Formula, Symmetry, Case, Method, Remark, Result, observed
B2PAs, I-42d, under uniaxial strain of -1.5% in the [110] direction, EV93, -, mean electronic dielectric constant ε_∞ 9.386; directionally averaged long-wavelength refractive index 3.064, -
Ba2SnS4 (barium tin sulfide), P21/m, -, r2SCAN, -, mean electronic dielectric constant ε_∞ 4.563; directionally averaged long-wavelength refractive index 2.136, -
Zn3Ga2Se6 (zinc gallium selenide), R3, under uniaxial strain of +2% in the [0001] direction, PBEsol, doubtful, mean electronic dielectric constant ε_∞ 7.622; directionally averaged long-wavelength refractive index 2.761, -
lithium tetrachlorozincate, P-42m, -, SG4, -, mean electronic dielectric constant ε_∞ 2.661; directionally averaged long-wavelength refractive index 1.631; n_e − n_o 0.015, -
Sc3YO6 (scandium yttrium oxide), R-3, -, r2SCAN+D3(BJ), -, mean electronic dielectric constant ε_∞ 4.183; directionally averaged long-wavelength refractive index 2.045; n_e − n_o 0.018, -
Rb2SeCl4IBr, I4mm, -, r2SCAN, -, mean electronic dielectric constant ε_∞ 3.836; directionally averaged long-wavelength refractive index 1.959, -
K2PI5, I4mm, -, r2SCAN+D3(BJ), -, mean electronic dielectric constant ε_∞ 4.483; directionally averaged long-wavelength refractive index 2.117; n_e − n_o -0.331, -
Ta3NbCo4Ge4 (tantalum niobium cobalt germanide), P-43m, -, PBEsol, -, mean electronic dielectric constant ε_∞ 20.59; directionally averaged long-wavelength refractive index 4.538; n_e − n_o 0.000, -
Hf3TiO8 (hafnium titanium oxide), C2/m, -2.4% biaxial (001) strain at constant perpendicular cell length, AK13, -, mean electronic dielectric constant ε_∞ 4.779; directionally averaged long-wavelength refractive index 2.186, -
gallium arsenate, I41/amd, -, LDA, -, mean electronic dielectric constant ε_∞ 4.342; directionally averaged long-wavelength refractive index 2.084; n_e − n_o 0.154, -
Bi2OTe2, Cmc21, -, PBEsol, doubtful, mean electronic dielectric constant ε_∞ 21.27; isotropic average of the lattice thermal conductivity tensor at 300 K 0.650 W m⁻¹ K⁻¹; directionally averaged lattice thermal conductivity at 300 K without isotope scattering 0.651 W m⁻¹ K⁻¹; directionally averaged long-wavelength refractive index 4.611, -
B3As2Sb, Imm2, -1.2% biaxial strain in the (010) plane, PBEsol, doubtful, mean electronic dielectric constant ε_∞ 10.48; isotropic average of the lattice thermal conductivity tensor at 300 K 276.7 W m⁻¹ K⁻¹; directionally averaged lattice thermal conductivity at 300 K without isotope scattering 330.2 W m⁻¹ K⁻¹; directionally averaged long-wavelength refractive index 3.237, -
silver tetracyanoborate, P-43m, -, r2SCAN, -, mean electronic dielectric constant ε_∞ 2.436; directionally averaged long-wavelength refractive index 1.561; n_e − n_o 0.000, -
SrCaCd4Se6, C2, -, PBEsol, doubtful, mean electronic dielectric constant ε_∞ 9.496; directionally averaged long-wavelength refractive index 3.082, -
FrRbLuInI6, F-43m, -, r2SCAN+D4, -, mean electronic dielectric constant ε_∞ 3.927; directionally averaged long-wavelength refractive index 1.982; n_e − n_o 0.000, -
magnesium telluride, P42/mnm, P = 1 GPa, PBEsol, -, mean electronic dielectric constant ε_∞ 5.380; directionally averaged long-wavelength refractive index 2.320; n_e − n_o 0.001, -
CrVO4-type indium vanadate, -, -, PBEsol+U, -, mean electronic dielectric constant ε_∞ 4.163; directionally averaged long-wavelength refractive index 2.040, -
barium zincate, Cmcm, -, PBEsol, -, mean electronic dielectric constant ε_∞ 4.582; directionally averaged long-wavelength refractive index 2.141, -
Li2YScS4 (lithium yttrium scandium sulfide), P2/m, -, EV93, -, mean electronic dielectric constant ε_∞ 5.832; directionally averaged long-wavelength refractive index 2.415, -
Cs2NaLiSe2 (cesium sodium lithium selenide), P-4m2, -, r2SCAN, -, mean electronic dielectric constant ε_∞ 3.866; directionally averaged long-wavelength refractive index 1.966; n_e − n_o -0.031, -
ScBiS3 (scandium bismuth sulfide), P21/m, -, PBEsol, doubtful, mean electronic dielectric constant ε_∞ 9.168; directionally averaged long-wavelength refractive index 3.028, -
SnCuYSeS2, Cc, -, PBEsol, -, mean electronic dielectric constant ε_∞ 11.62; directionally averaged long-wavelength refractive index 3.409, -
NbSrNO2, P4mm, -, PBEsol, doubtful, mean electronic dielectric constant ε_∞ 5.748; directionally averaged long-wavelength refractive index 2.397; n_e − n_o 0.102, -
SnCd4SiO8, F-43m, -, PBEsol, doubtful, mean electronic dielectric constant ε_∞ 5.090; isotropic average of the lattice thermal conductivity tensor at 300 K 3.892 W m⁻¹ K⁻¹; directionally averaged lattice thermal conductivity at 300 K without isotope scattering 3.927 W m⁻¹ K⁻¹; directionally averaged long-wavelength refractive index 2.256, -
BAl2As2Sb, Pm, -, PBEsol, doubtful, mean electronic dielectric constant ε_∞ 11.13; directionally averaged long-wavelength refractive index 3.337, -
MgSiSe3, R-3, -, PBEsol, doubtful, mean electronic dielectric constant ε_∞ 10.27; directionally averaged long-wavelength refractive index 3.205, -
A-type Y2O3, P-3m1, "+2.4% biaxial strain in the (0001) plane, other dimensions held", LDA, -, mean electronic dielectric constant ε_∞ 4.473; directionally averaged long-wavelength refractive index 2.115; n_e − n_o -0.031, "unstrained Y2O3 (Ia-3): electronic permittivity = 3.64, refractive index = 1.89 (polycrystal, at 1060 nm)"
SiGe7O16, P1, -, PBEsol, -, mean electronic dielectric constant ε_∞ 3.209; directionally averaged long-wavelength refractive index 1.791, -
Cd4BeMgSe2Te4, C2, under uniaxial strain of +2% in the [010] direction, PBEsol, doubtful, mean electronic dielectric constant ε_∞ 7.912; directionally averaged long-wavelength refractive index 2.813, -
ZnSc2GeN4, I-4, +0.8% (110) biaxial strain, r2SCAN+D3(BJ)-ATM, -, mean electronic dielectric constant ε_∞ 6.083; directionally averaged long-wavelength refractive index 2.466, -
TiAs2O6F2, P-3m1, -, PBEsol, -, mean electronic dielectric constant ε_∞ 3.589; directionally averaged long-wavelength refractive index 1.895; n_e − n_o -0.322, -
Mg2Cs2PSb, P4mm, -, PBEsol, doubtful, "mean electronic dielectric constant ε_∞ 7.614; isotropic average of the lattice thermal conductivity tensor at 300 K 1.621 W m⁻¹ K⁻¹; κ_L (⊥ c, 300 K) 2.142 W m⁻¹ K⁻¹; κ_L along the c axis at 300 K 0.580 W m⁻¹ K⁻¹; directionally averaged lattice thermal conductivity at 300 K without isotope scattering 1.636 W m⁻¹ K⁻¹; directionally averaged long-wavelength refractive index 2.759", -